Computed values

[PET-OMAD-S (machine-learned potential)] Hf2SiGe3 (space group C2, no. 5): bulk modulus = 122 GPa
[PBEsol] Co6Sn5Al (space group Cmmm): magnetic moment = 0.33 μB/atom
[vdW-DF2] MnPt15 (space group Pm-3m, no. 221): volume = 17.4 Å³/atom
[MACE-MPA-0 (machine-learned potential)] V8CrW (space group C2/m, no. 12): bulk modulus = 216 GPa
[r²SCAN+rVV10] TiCo4Pt (space group F-43m) (remark: doubtful): magnetic moment = 1.07 μB/atom
[PBEsol+D3(BJ)] Cd4Sb2Se (space group I4/mmm, no. 139), constrained to the Cd4Sb2S lattice: computed band gap = 0.00 eV
[GFN1-xTB (tight binding)] Cu2MgCl4 (space group Aem2, no. 39), pressurized to 1.5 GPa (remark: doubtful): hole mass (harmonic mean over directions) = 5.254 m_e
[r²SCAN+D3(BJ)] C5H8F4N2O (space group C2/c), at 1.5 GPa: volume = 8.0 Å³/atom [observed: C5H8F4N2O (C2/c) at ambient pressure: volume 9.04 Å³/atom (93 K, diffraction)]
[SevenNet-0 (machine-learned potential)] Mg2HfSbO6 (space group R3, no. 146) (remark: without LO-TO splitting): highest zone-center phonon = 639 cm-1
[PET-OMat-S+D3(BJ) (machine-learned potential)] Li2TeCl6 (space group P-31m, no. 162), P-31m ordered phase, 67% dissimilar pairs: volume = 23.1 Å³/atom
[HSE06] MgHg4Zn3Se8 (space group P3m1, no. 156): formation energy = -0.63 eV/atom
[r2SCAN] TaWMo2Co12 (space group P-6m2), -2% biaxial strain in the (0001) plane: magnetic moment = 0.43 μB/atom
[PBEsol] Al2PAs (space group R3m) (remark: doubtful: it relaxed to a cell whose proportions differ from the given one's by over 8%): static dielectric constant = 11.0
[PBEsol] HfO2 (space group Pbca, no. 61): volume = 12.8 Å³/atom [observed: volume 11.04 Å³/atom (diffraction)]
[PET-OMat-S (machine-learned potential)] Cd3Sn2SeTe4 (space group R3m) (remark: without LO-TO splitting): highest zone-center phonon = 133 cm-1
[r2SCAN] CuCdGe2As4 (space group I-4), -2.4% biaxial strain in the (001) plane: energy relative to the unstrained cell = 6.368 meV/atom, mean in-plane stress, positive in tension = -1.940 GPa